Simulation summary

Q: What does HSE06 give for Ba2PdTiO6 [Fm-3m]?
A: The theoretical min. direct gap is 2.09 eV.

Q: What does r²SCAN give for Zn$_2$Ca [Fd-3m, No. 227]?
A: The magnetic moment is 0.00 Bohr magnetons per atom.

Q: What does r²SCAN+rVV10 give for RbZn3Sb3 [Fmmm]?
A: The magnetic moment is 0.00 Bohr magnetons per atom.

Q: What does r²SCAN give for Tl2Pb7S10 [P-3m1]?
A: The calculated density is 6.97 g/cm3, the energy of cohesion is 3.34 eV per atom and the DOS(E$_F$) is 0.072 per eV per atom.

Task: estimate the r²SCAN result for Al$_4$Ga$_2$ZnTi$_3$ [Cmmm, No. 65].
Answer: elastic shear modulus 81 GPa and Young's modulus 198 GPa

Task: estimate the r²SCAN result for Ca$_7$Si$_2$Sb$_2$ [R-3m, No. 166].
Answer: ΔE$_f$ -0.84 eV per atom

Task: estimate the r²SCAN+rVV10 result for TcCs$_2$I$_6$ [Fm-3m, No. 225].
Answer: magnetic moment 0.00 Bohr magnetons per atom

Task: estimate the r²SCAN result for SnMn$_3$ [Pm-3m, No. 221].
Answer: mean atomic volume 17.0 Å3/atom
As measured, SnMn3 (P63/mmc) has a volume of 15.77 Å³/atom (diffraction).

Q: What does DD-r²SCANH give for KB5O7(OH)2 [P21/c]?
A: The energy by which the lowest direct gap exceeds the band gap with the DD-r2SCANH functional is 0.03 eV.

Task: estimate the r²SCAN+rVV10 result for BaBiO3 [I4/m].
Answer: mean atomic volume 16.4 Å3/atom
When BaBiO3 (C2/m) is measured, the volume is 16.51 Å³/atom (diffraction).

Q: What does PBE give for holmium nickel oxide perovskite [Pnma, No. 62]?
A: The K$_0$ is 182 GPa.

Task: estimate the HSE06 result for ferroelectric RbH$_2$AsO$_4$.
Answer: theoretical min. direct gap 6.05 eV

Task: estimate the HSE06 result for SrYb3O4 [Pm-3m].
Answer: theoretical min. direct gap 1.04 eV

Q: What does r²SCAN+rVV10 give for Cs2CuBr4 [Pnma]?
A: The maximum magnetic moment on an individual atom is 0.51 μB, the saturation magnetization is 0.00 T and the energy by which FM order is favored over the best competing order is -1 meV per magnetic atom.

Task: estimate the r²SCAN+rVV10 result for Cd(OH)$_2$·3H$_2$O [C2, No. 5].
Answer: ΔE$_f$ -1.07 eV per atom

Task: estimate the HSE06 result for zirconium(III) iodide (ZrI$_3$) [P-62c, No. 190].
Answer: theoretical energy gap 1.27 eV